Calculated properties

Task: estimate the PET-OMat-S (machine-learned potential) result for Hg5S3Te2 in I-4m2.
Answer: single-crystal elastic constant C44 20.67 GPa, Poisson's ratio νH in the Hill approximation 0.347, polycrystalline longitudinal elastic wave velocity vl 2.892 km s⁻¹, transverse sound velocity vt of the polycrystalline aggregate 1.399 km s⁻¹ and θD from elastic constants 149.5 K

Task: estimate the PBE result for InS (indium monosulfide) in Pnnm ((100) plane strained biaxially by +3.6%).
Answer: hole effective mass (harmonic mean over directions) 0.519 m_0, E_strained − E_unstrained 10.79 meV/atom and direction-averaged in-plane stress σip (positive for tension) 1.880 GPa

Q: What does PBE give for fluorite-type nickel disilicide?
A: The formation energy from the elements is -0.3 eV/atom.
In the lab, it shows a formation enthalpy of -94.2 kJ/mol (298 K).

Q: What does PBEsol give for cubic potassium niobium oxide ((001) plane strained biaxially by +1.5%)?
A: The E_strained − E_unstrained is 7.880 meV/atom and the direction-averaged in-plane stress σip (positive for tension) is 6.423 GPa.

Q: What does r²SCAN give for RuTiBa2O6 in P4/mmm (using the Sr2TiRuO6 cell parameters)?
A: The density of states within about 0.2 eV of the Fermi energy is 0.358 states/eV per atom.

Q: What does PBEsol give for LaAgOS (lanthanum silver oxysulfide) in P3m1 (uniaxial strain ε = +3.6% along [1-100])?
A: The E_strained − E_unstrained is 3.490 meV/atom and the uniaxial stress σ (positive in tension) is 1.659 GPa.

Task: estimate the rev-vdW-DF2 result for ordered ReSe0.5Te1.5 in P3m1 (external pressure of 6 GPa).
Answer: density of states within about 0.2 eV of the Fermi energy 0.679 states/eV per atom

Q: What does AM05 give for NbW2Mo in P2/m?
A: The density of states within about 0.2 eV of the Fermi energy is 0.414 states/eV per atom and the ⟨vF⟩ is 7.811 10⁵ m/s.

Task: estimate the LAK result for H2MnO2 in C2/m (uniaxial strain ε = -1% along [100]).
Answer: magnetic moment 0.0 μB/atom

Task: estimate the PBE result for Co6NbHfTa2Ge2 in P3m1.
Answer: formation energy from the elements -0.4 eV/atom

Task: estimate the MACE-MPA-0 (machine-learned potential) result for NbVN2 in P-3m1.
Answer: lowest zone-center optical phonon frequency (negative if imaginary) 118.2 cm^-1

Q: What does PBEsol give for SnIn4Ag5 in Cm?
A: The volume is 21 A^3/atom.

Q: What does MACE-MPA-0 (machine-learned potential) give for MnP-type VAs in Pnma (+2% biaxial strain in the (010) plane)?
A: The volume is 16 A^3/atom.

Task: estimate the vdW-DF-cx result for ordered Mg0.6Zn0.4Se in I4/mmm (external pressure of 20 GPa).
Answer: volume 16 A^3/atom

Q: What does rSCAN give for WCrN2 in P-62m (remark: doubtful: it includes the strain energy of another functional's geometry)?
A: The formation energy from the elements is -0.5 eV/atom.

Task: estimate the PBE result for MgCuPCl in Pmm2 (-0.75% uniaxial strain along [100]).
Answer: unit-cell parameter a 3.470 Å, b-axis lattice constant 4.264 Å, lattice parameter c 6.134 Å, calculated density 2.823 g/cc, average nearest-neighbor distance ⟨dNN⟩ 2.325 Å and shortest bond length from P to its first coordination sphere 2.205 Å

Q: What does PBE give for PdMgF4 in Cmmm?
A: The calculated density is 4.409 g/cc, the average nearest-neighbor distance ⟨dNN⟩ is 2.058 Å, the unit-cell parameter a is 6.759 Å, the b-axis lattice constant is 6.809 Å, the lattice parameter c is 3.384 Å and the average Pd-site bond length (6 nearest neighbors) is 2.182 Å.

Task: estimate the PET-OMAD-S+D3(BJ) (machine-learned potential) result for LaCuOSe (lanthanum copper oxyselenide) in P4/nmm (using the LaCuOTe cell parameters) (remark: doubtful: it relaxed to a cell whose proportions differ from the given one's by over 8%; without LO-TO splitting).
Answer: top zone-centre optical mode 370 cm^-1

Q: What does PBE give for LiMn2Te4 in Fd-3m (spins ferromagnetic) (remark: doubtful: the average over energy may be far from the value at the Fermi level itself, and can even change the other way)?
A: The spin polarisation of the electronic states near the Fermi level is 53.22 %.

Task: estimate the PBEsol result for CoFe in R-3m (-1.5% uniaxial strain along [0001]) (remark: doubtful).
Answer: density of states within about 0.2 eV of the Fermi energy 1.278 states/eV per atom and spin polarisation of the electronic states near the Fermi level -37.40 %

Q: What does r2SCAN+D3(BJ) give for 2H-PbI2 in P-3m1 (-2.25% biaxial strain in the (0001) plane)?
A: The volume is 42 A^3/atom.
As measured, unstrained PbI2 (P-3m1) has a volume of 41.79 Å³/atom (diffraction).

Task: estimate the PBE+D3(BJ) result for As2SeTe2 in R3m (remark: without LO-TO splitting).
Answer: top zone-centre optical mode 209 cm^-1

Task: estimate the vdW-DF-C09 result for FeVRbO6 in Imma (remark: doubtful).
Answer: density of states within about 0.4 eV of the Fermi energy 0.473 states/eV per atom and spin polarisation of the electronic states near the Fermi level 37.35 %

Task: estimate the HSE06@PBE result for Ga3P2As in Imm2.
Answer: theoretical direct band gap 2.218 eV

Q: What does PBEsol give for Cs2S3 (dicesium trisulfide) in Cmc2_1 ((010) plane strained biaxially by +2%)?
A: The E_strained − E_unstrained is 0.855 meV/atom and the direction-averaged in-plane stress σip (positive for tension) is 0.281 GPa.

Task: estimate the HSE06@PBE result for Al6PAs3Sb2 in Cm.
Answer: theoretical direct band gap 1.621 eV

Q: What does CHGNet 0.3.0 (machine-learned potential) give for body-centered cubic platinum?
A: The E − E_fcc is 63.85 meV/atom.

Q: What does revTPSS give for Cd4Te3Se in P-43m?
A: The electron band mass is 0.07 m_0.

Task: estimate the MACE-MPA-0 (machine-learned potential) result for IrBa2O4 in I4/mmm (uniaxial strain ε = +3% along [100]).
Answer: volume 16 A^3/atom

Task: estimate the PET-OMat-S (machine-learned potential) result for Ti2ZrSi2Ge in Cmmm (external pressure of 5 GPa).
Answer: volume 16 A^3/atom

Q: What does PBEsol give for TaAlLi4O6 in Amm2 ((100) plane strained biaxially by -3%)?
A: The volume is 10 A^3/atom.

Q: What does LDA give for SnGe in P63mc (remark: doubtful: it includes the strain energy of another functional's geometry)?
A: The relative total energy (R-3m phase taken as zero) is -64.10 meV/atom.